Calculated properties

[HSE06] GeS2 (P2_1): density = 2.937 g/cm3, nearest-neighbor distance averaged over all atoms = 2.227 angstrom, length of lattice vector a = 5.724 angstrom, b-axis length = 10.12 angstrom, c lattice constant = 6.044 angstrom, cell angle beta (conventional cell) = 117.9 °; vs experimental value: GeS2 (orthorhombic, Fdd2): density = 2.94 g/cm³ (287 K)
[PBEsol] Cs3KAu2As2 (Pm): S-wave velocity of the polycrystalline material = 1.085 km/s, θD from the mean sound velocity = 112.1 K
[PBEsol+DMFT] Nb2RuCu (P4/mmm): largest lasting magnetic moment of any d shell in the paramagnetic regime = 0.108 Bohr magnetons, largest instantaneous d-shell magnetic moment = 1.734 Bohr magnetons, m*/m_band = 1.128
[PET-OMat-S (machine-learned potential)] ScNiF6 (R-3) (remark: doubtful: the cell is unstable against strain in DFT): incompressibility = 25 GPa
[r²SCAN] Cs2Cd2SSe2 (C2/m) (remark: doubtful): hole eff. mass (directional harmonic avg.) = 0.816 m_e
[PBEsol] RbBrCl2 (R-3m): CBM effective mass = 0.96 m_e
[MN15] KRhSe2 (R-3m): calculated lowest direct bandgap = 3.394 eV
[r2SCAN+D3(BJ)] SnSiC (Imm2), at the lattice parameters of GeSiC: electronic density of states near the Fermi level (within about 0.2 eV) = 0.143 states/eV per atom
[HSE06+BSE] BeNa2I3Br (Cm), at the lattice parameters of BeAg2I3Br: refractive index n at 589 nm with electron-hole interaction = 2.040
[r²SCAN] CaSc2ZrO6 (R3): total (electronic + ionic) dielectric constant = 18
[PBEsol] Rb2Na2SeTe (P4mm): Hill-averaged shear modulus GH = 10.11 GPa, Hill-averaged Young's modulus = 25.78 GPa, C11 = 35.36 GPa, C12 = 6.75 GPa, C13 = 14.49 GPa
[r2SCAN+SOC] NbRh5 (Cmmm): ΔEf = -0.4 eV atom⁻¹
[HSE12s] orthorhombic Cu2GeSe3 (Imm2), (010) biaxial strain, ε = -1% (remark: doubtful): calculated energy gap = 0.3 eV; vs experimental value: unstrained Cu2GeSe3 (Imm2): band gap = 0.78 eV
[AM05] Rb2Cu2HfS4 (C222), ε_[001] = +3%, uniaxial: calculated energy gap = 2.2 eV
[PET-OMAD-S (machine-learned potential)] In3Al3P2Sb4 (P3m1): cell volume per atom = 29 Å3/atom
[r²SCAN] TaMoSiC3 (P3m1): cell volume per atom = 12 Å3/atom
[PBEsol] In4AlN5 (R3m), -3% uniaxial strain along [1-100]: lowest optical phonon frequency at Γ (imaginary shown as negative) = 50.63 cm⁻¹
[AFQMC] ordered Ba0.5Ca0.5O2 (Cmmm): atomisation energy per atom = 4.435 eV atom⁻¹
[HSE06] monoclinic Ag2CO3, strained +0.75% in shear between [001] and [010]: lowest optical phonon frequency at Γ (imaginary shown as negative) = 18.73 cm⁻¹
[HSE06] Y2ScPt6Pd3 (C2/m): electronic density of states near the Fermi level (within about 0.4 eV) = 0.484 states/eV per atom
[PBEsol] Cu2CdSiSTe2Se (Cm): cell volume per atom = 24 Å3/atom
[r²SCAN] CaInAlSe4 (I-4): calculated lowest direct bandgap = 2.941 eV
[mTASK] NbOsSb (F-43m): hole eff. mass (directional harmonic avg.) = 0.492 m_e
[HSE06] TiMnCoSn (F-43m): calculated lowest direct bandgap = 1.360 eV, Hill-averaged shear modulus GH = 133.2 GPa, Hill-averaged Young's modulus = 327.3 GPa, C11 = 368.4 GPa, C12 = 117.3 GPa, C44 = 138.5 GPa
[PBEsol] NiCu2Pt (P4/mmm): lowest optical phonon frequency at Γ (imaginary shown as negative) = 141.7 cm⁻¹, e-ph resistivity at room temperature (I ∥ ab) = 6.337 μΩ cm, e-ph resistivity at room temperature (I ∥ c) = 7.133 μΩ cm, EPC constant λ = 0.219, electron mean free path at room temperature = 12.95 nm
[TM] AuAsSe (Cm): electronic density of states near the Fermi level (within about 0.2 eV) = 0.307 states/eV per atom
[PET-MAD-S 1.6 (machine-learned potential)] Cd4SSeTe2 (Pmm2) (remark: without LO-TO splitting): highest-frequency Γ mode without LO–TO splitting = 194 cm⁻¹
[r²SCAN] TaSi (I4_1md): cell volume per atom = 17 Å3/atom
[PET-MAD-S 1.6 (machine-learned potential)] Ba2CN2F2 (P-3m1) (remark: without LO-TO splitting): highest-frequency Γ mode without LO–TO splitting = 2047 cm⁻¹
[PET-OMAD-S (machine-learned potential)] ScRu2Ga (Fm-3m): ΔEf = -0.4 eV atom⁻¹
[CHGNet 0.3.0 (machine-learned potential)] YNbO4 (P2/c) (remark: without LO-TO splitting): highest-frequency Γ mode without LO–TO splitting = 739 cm⁻¹; vs experimental value: YNbO4 (M fergusonite (monoclinic), C2/c): highest zone-centre phonon = 815 cm⁻¹ (powder, Raman-active modes only, Raman spectroscopy)
[r²SCAN] YAgS2 (P2/m): total (electronic + ionic) dielectric constant = 16